## rock-salt BaS in Fm3̄m, at 2 GPa
rSCAN results
volume: 32 Å3/atom
lab value: BaS (Fm-3m) at ambient pressure: volume = 32.58 Å³/atom (diffraction)